{"compound": "Ti4Ru2NiAl9", "space_group": "P4mm", "system": "+3% uniaxial strain along [001]", "method": "r²SCAN", "volume per atom [Å³/atom]": 14.9}
{"compound": "monoclinic Sr2CaIrS6", "space_group": "P21/c", "method": "r²SCAN", "volume per atom [Å³/atom]": 22.7}
{"compound": "CrPd2", "space_group": "P21/m", "method": "PET-OMat-S (machine-learned potential)", "volume per atom [Å³/atom]": 15.0}
{"compound": "RbLiTiF6", "space_group": "P312", "method": "r2SCANh", "volume per atom [Å³/atom]": 15.7}
{"compound": "tetragonal Sr2Pd3ZnGe4", "space_group": "P-4m2", "method": "optB88-vdW", "volume per atom [Å³/atom]": 20.4}
{"compound": "tetragonal MgRh4CoGa2", "space_group": "P4/mmm", "method": "GGA-PBEsol", "volume per atom [Å³/atom]": 13.4}
{"compound": "Y4In2O", "space_group": "P21/m", "system": "-2% biaxial strain in the (001) plane", "method": "r²SCAN", "volume per atom [Å³/atom]": 25.8}
{"compound": "BaF2", "space_group": "P4/nmm", "system": "-1.5% uniaxial strain along [110]", "observed": "unstrained BaF2 (Fm-3m): volume = 19.86 Å³/atom (diffraction)", "method": "r2SCAN+D3(BJ)-ATM+SOC", "volume per atom [Å³/atom]": 17.8}
{"compound": "tetragonal Ni5CuGa4", "space_group": "P4/mmm", "method": "GGA-PBEsol", "volume per atom [Å³/atom]": 11.7}
{"compound": "orthorhombic NiPtCuAl3", "space_group": "Pmm2", "system": "at 2.5 GPa", "method": "r²SCAN", "volume per atom [Å³/atom]": 15.6}
{"compound": "tetragonal lithium aluminum disulfide", "space_group": "I-42d", "method": "DFT-LDA", "volume per atom [Å³/atom]": 19.0}
{"compound": "cubic LaN2", "space_group": "Fm-3m", "method": "DFT-LDA", "volume per atom [Å³/atom]": 15.4}